DFT results

formula  symmetry  functional  result  experiment
hP12-B2W  -  GGA-PBEsol  bulk modulus 338 GPa  bulk modulus 349 GPa (powder, ultrasonic)
Br4Cl2Cs2Te  I4/mmm, No. 139  r²SCAN  electron effective mass m* 0.52 m0  -
FeNi4Pd3  I4/mmm, No. 139  HISS  DOS near EF (about ±0.2 eV) 0.263 states/eV per atom; DOS spin polarization near EF -10.42 %; maximum local spin moment 3.587 μB  -
CaPb2Te3  P-3m1, No. 164  LDA  electron effective mass m* 0.16 m0  -
Cl6NiZn  R-3, No. 148  GGA-PBEsol  electron effective mass m* 1.11 m0  -
BaMgOP2Sr2  I4mm, No. 107  GGA-PBEsol  enthalpy of formation -1.37 eV per atom  -
MoPtAu  Cmmm  PET-OMat-S (machine-learned potential)  G_VRH 52.53 GPa; Hill Young's modulus EH 143.9 GPa; Poisson's ratio (Voigt–Reuss–Hill average) 0.370; speed of sound (longitudinal, polycrystalline) 3.909 km s⁻¹; polycrystalline transverse sound velocity 1.776 km s⁻¹; Debye temperature from elastic constants 235.5 K  -
Ba2GeTe3  P-3m1  r²SCAN  bulk modulus 38 GPa  -